Simulation summary

## SrCl2 (Pnma)
HSE06 results
calculated electronic band gap: 6.74 eV
measured: SrCl2 (Fm-3m): band gap = 7.5 eV

## 1T-NbTe<sub>2</sub>
vdW-DF2 results
electronic DOS in a window of about ±0.2 eV centered on the Fermi energy: 0.822 states/eV per atom
mean Fermi velocity ⟨v<sub>F</sub>⟩: 3.353 10⁵ m/s

## TaB<sub>4</sub> (P6<sub>3</sub>/mmc)
LDA (VWN) results
electronic DOS in a window of about ±0.2 eV centered on the Fermi energy: 0.267 states/eV per atom

## Mg<sub>2</sub>PtCu (P4/mmm)
WC results
calculated electronic band gap: 0.00 eV

## Ni<sub>2</sub>AuGa (P4/mmm), (001) plane strained biaxially by +1.2%
r²SCAN results
atomic volume: 13.0 Å^3/atom

## PdZn<sub>3</sub> (I4/mmm)
HSE03+SOC results
calculated electronic band gap: 0.00 eV

## CaIr2Ge2 (I4/mmm)
MACE-MPA-0 (machine-learned potential) results
remark: without LO-TO splitting
highest Γ-point phonon frequency: 236 cm⁻¹

## BaB2HfO6 (R-3)
GGA-PBEsol results
average electron effective mass: 1.11 m_e

## CuAuCdSnTe<sub>4</sub> (I-4)
GGA-PBEsol results
shear modulus (VRH average): 16.81 GPa
Hill-averaged Young's modulus: 45.40 GPa
C11: 64.42 GPa
C12: 44.24 GPa
C13: 43.54 GPa
C33: 63.70 GPa

## CrSi (P213)
r²SCAN results
atomic volume: 11.8 Å^3/atom
measured: volume = 12.33 Å³/atom (diffraction)

## Pd<sub>2</sub>AgZn (Fm-3m), at 16 GPa
LDA results
atomic volume: 13.2 Å^3/atom

## FeTaO4 (F222)
SOGGA11-X results
net spin moment: 0.00 μ_B/atom

## ordered In₀.₅Al₀.₅GaPBi (Amm2, no. 38)
GGA-PBEsol results
ΔH<sub>f</sub>: -0.05 eV atom⁻¹

## SnSi<sub>5</sub> (I-4m2)
PET-OMAD-S (machine-learned potential) results
ΔH<sub>f</sub>: 0.08 eV atom⁻¹

## MgY<sub>2</sub>B<sub>6</sub> (P6/mmm)
GGA-PBEsol results
ΔH<sub>f</sub>: -0.44 eV atom⁻¹

## InGa<sub>2</sub>P<sub>3</sub> (Cmc2<sub>1</sub>)
HSE06 results
calculated electronic band gap: 2.02 eV

## YTaAs (I4/mmm), (001) plane strained biaxially by +0.75%
PET-OMAD-S (machine-learned potential) results
atomic volume: 20.0 Å^3/atom

## SnPb<sub>5</sub>Si<sub>2</sub> (I-4)
GGA-PBEsol results
electronic DOS in a window of about ±0.2 eV centered on the Fermi energy: 0.176 states/eV per atom

## PbGe<sub>3</sub>Si (Imm2)
r²SCAN results
electronic DOS in a window of about ±0.2 eV centered on the Fermi energy: 0.060 states/eV per atom

## NbAu2 (P6/mmm)
GGA-PBEsol results
intrinsic resistivity at 300 K: 14.4 μΩ·cm

## InAsO<sub>4</sub> (Cmmm)
SevenNet-0 (machine-learned potential) results
shear modulus (VRH average): 73.32 GPa
Hill-averaged Young's modulus: 193.1 GPa
Voigt-Reuss-Hill Poisson ratio ν<sub>VRH</sub>: 0.317
speed of sound (longitudinal, polycrystalline): 6.715 km s⁻¹
S-wave velocity of the polycrystalline material: 3.479 km s⁻¹
Debye temperature Θ<sub>D</sub> from the average sound velocity: 512.3 K

## Nb2S3O (Pm)
r2SCAN+D3(BJ) results
density: 4.464 g/cm^3
mean distance to the closest neighbouring atom: 2.264 Å
lattice parameter a: 5.588 Å
lattice parameter b: 3.254 Å
lattice parameter c: 6.303 Å
cell angle beta (conventional cell): 104.7 degrees

## PbRuF<sub>6</sub> (R-3)
r²SCAN results
remark: doubtful: the run may have ended in a false, metastable or unconverged electronic or spin state
electronic DOS in a window of about ±0.2 eV centered on the Fermi energy: 0.615 states/eV per atom
spin polarization near E<sub>F</sub>: -100 %

## double perovskite NaLa<sub>2</sub>TaO<sub>6</sub>
SG4 results
atomic volume: 13.7 Å^3/atom